Computed values

With HSE06, we obtain for bismuth trifluoride (BiF$_3$) [P6$_3$/mmc] a calculated energy gap of 6.78 eV.
With r2SCAN, we obtain for LaVGe [I4/mmm] a total magnetic moment per atom of 0.00 μB per atom.
In experiments on Na2MnGe2Se6 (I4/mcm), the optical gap is 1.93 eV (an indirect gap, at an unstated temperature, by UV-vis-NIR spectroscopy). With HSE06, we obtain for Na2MnGe2Se6 [I4/mcm] a calculated energy gap of 2.34 eV.
With r2SCAN, we obtain for manganese platinum chloride (MnPtCl$_6$) [Fm-3m] a mean atomic volume of 27.6 Å3/atom.
With r2SCAN+U, we obtain for Ba5Mn2O9 [Imm2] a total magnetic moment per atom of 0.00 μB per atom.
Experimentally, Ti3SiC2 (P63/mmc) has a volume of 11.89 Å³/atom (diffraction). With r2SCAN, we obtain for Ti3SiC2 [P63/mmc] a mean atomic volume of 12.0 Å3/atom.
Calculations on CoB [I41/amd] with r2SCAN (remark: the magnetic order is undecided) yield a largest local moment of 0.34 μB, a μ$_{0M}$ of 0.23 T, a magnitude of the spin polarization at the Fermi level of 26 % and a lowest energy among non-FM spin configurations, referenced to FM of 1.8 meV per magnetic atom.
With r2SCAN, we obtain for rhombohedral cesium germanium chloride an E$_{form}$ of -1.54 eV/atom.
With r2SCAN, we obtain for K$_2$CS$_3$·2H$_2$O [P1] an E$_{form}$ of -0.86 eV/atom.
Calculations on Y$_2$Zr$_4$CN$_2$ [P-3m1] with rev-vdW-DF2 yield a mean atomic volume of 17.8 Å3/atom.
Calculations on BaSi$_5$PN$_9$ [Cm] with G0W0 with the Bethe-Salpeter equation (from r2SCAN) yield a lowest direct exciton energy (G0W0+BSE) of 5.76 eV and a calculated exciton binding energy E$_b$ accounted for in the optical band gap of 0.53 eV.
With r2SCAN+rVV10, we obtain for Rb$_2$Zn$_3$GeAs$_4$ [C222] a total magnetic moment per atom of 0.00 μB per atom.
With r2SCAN, we obtain for strontium platinum arsenide (SrPt$_2$As$_2$) [I4/mmm] an E$_{form}$ of -0.74 eV/atom.
Calculations on intermetallic V$_5$W$_2$Os [Amm2] with r2SCAN yield an E$_{form}$ of -0.13 eV/atom.
Calculations on SrZr(BO$_3$)$_2$ [R-3] with r2SCAN+rVV10 yield a ρ$_{calc}$ of 4.06 g/cm^3, a formation energy ΔE$_{cp}$ relative to the most competing phases of 13 meV per atom and a cohesive energy per atom of 6.97 eV/atom.
With r2SCAN, we obtain for SrRh2Ga2 [I4/mmm] a mean atomic volume of 19.2 Å3/atom.
With r2SCAN+rVV10, we obtain for Sr2HfSe4 [Pbam] a mean atomic volume of 27.9 Å3/atom.
Calculations on Cs2AuSb [Fm-3m] with PBE yield a total magnetic moment per atom of 0.50 μB per atom.
Calculations on CrVF6 [R-3] with r2SCAN+U yield a ρ$_{calc}$ of 3.75 g/cm^3.
With PBE, we obtain for Pb2(BO3)I [P321] a ρ$_{calc}$ of 6.03 g/cm^3, a formation energy ΔE$_{cp}$ relative to the most competing phases of -42 meV per atom and a cohesive energy per atom of 4.83 eV/atom.
Calculations on Li2NiSb [F-43m] with PBE yield a total magnetic moment per atom of 0.00 μB per atom.
Calculations on cesium copper fluoride (CsCu$_2$F$_7$) [Pmc2$_1$] with r2SCAN yield a mean atomic volume of 14.2 Å3/atom.
Calculations on lithium cadmium iron fluoride (LiCdFeF$_6$) [P-31c] with r2SCAN+U yield a ρ$_{calc}$ of 4.43 g/cm^3.
With PBEsol, we obtain for intermetallic LaHgGa [P6$_3$/mmc] a total magnetic moment per atom of 0.00 μB per atom.
Calculations on sodium bismuth nickel oxide (NaBiNi$_2$O$_6$) [P312] with r2SCAN+U yield a calculated energy gap of 1.69 eV.
With HSE06, we obtain for lithium calcium yttrium fluoride (LiCaYF$_6$) [C2/c] a calculated energy gap of 9.66 eV.
With r2SCAN, we obtain for thallium indium zirconium telluride (TlInZr$_2$Te$_4$) [P-3m1] an E$_{form}$ of -0.78 eV/atom.
With r2SCAN, we obtain for intermetallic Pd$_2$GaSn [P6$_3$/mmc] a calculated energy gap of 0.00 eV.
With PBE, we obtain for TiTa3Ir4 [P4/mmm] a ρ$_{calc}$ of 17.77 g/cm^3, a formation energy ΔE$_{cp}$ relative to the most competing phases of 11 meV per atom, a cohesive energy per atom of 8.02 eV/atom and a DOS at E$_F$ of 0.86 per eV per atom.
As measured, LiGaO2 (orthorhombic, Pna21) has a band gap of 5.6 eV. Calculations on alpha-lithium gallate with r2SCAN yield a calculated E$_g$^dir of 5.08 eV.
With r2SCAN, we obtain for potassium platinum oxide (KPt$_2$O$_6$) [P-31m] a largest local moment of 0.44 μB, a μ$_{0M}$ of 0.25 T, a magnitude of the spin polarization at the Fermi level of 90 % and a lowest energy among non-FM spin configurations, referenced to FM of 0.0 meV per magnetic atom.
With r2SCAN, we obtain for hafnium iron cobalt silicide (Hf$_2$FeCo$_2$Si) [Cmcm] (remark: the magnetic order is undecided) a total magnetic moment per atom of 0.42 μB per atom.